First-principles data

Pt3Zn3Sn4 (Im-3m) by r²SCAN -> mass per unit volume 10.55 g/cm³, decomposition energy (negative if stable) 93 meV atom⁻¹, cohesive energy (E_coh) 3.82 eV per atom, Fermi-level density of states 0.21 per eV per atom
Pb2LaF7 (R-3m) by r2SCAN+rVV10 -> formation enthalpy -3.3 eV per atom
U3B2C (P3m1) by r²SCAN -> magnetization M 0.0 μB/atom
Ba2YNbO6 (Fm-3m) by HSE -> computed lowest direct bandgap 4.50 eV; vs measured: band gap 3.8 eV (powder, diffuse reflectance)
Li4BeTeBr4 (P3m1) by r²SCAN -> average volume per atom 24 Å³ per atom
Eu3S2F4 (I4/mmm) by GGA-PBE -> magnetization M 2.1 μB/atom
AgSbCl6 (R-3) by r²SCAN -> computed energy gap 1.3 eV
Mn2Co2N (P4/mmm), transition: Curie by r2SCAN disordered spins -> mean-field Curie temperature from disordered local moments 1242 K
Fe2O(AsO4) (Pnma) by a study of an altermagnet's splitting in HSE06 (with r2SCAN+U's k-mesh correction) (remark: from a coarse k-mesh) -> HSE06-calculated average altermagnetic (AM) splitting of opposite-spin bands 0.001 eV
BiSn2Se2Br3 (Cmc2_1) by DD-RSH-CAM with spin-orbit coupling -> computed energy gap 1.5 eV
Y2Mg4Ga2Si (Amm2) by r²SCAN -> mass per unit volume 3.81 g/cm³, cohesive energy (E_coh) 3.25 eV per atom, Fermi-level density of states 0.20 per eV per atom
Hf3SnN (Pm-3m) by r2SCAN+rVV10 -> mass per unit volume 12.63 g/cm³, decomposition energy (negative if stable) 278 meV atom⁻¹, cohesive energy (E_coh) 6.47 eV per atom, Fermi-level density of states 1.07 per eV per atom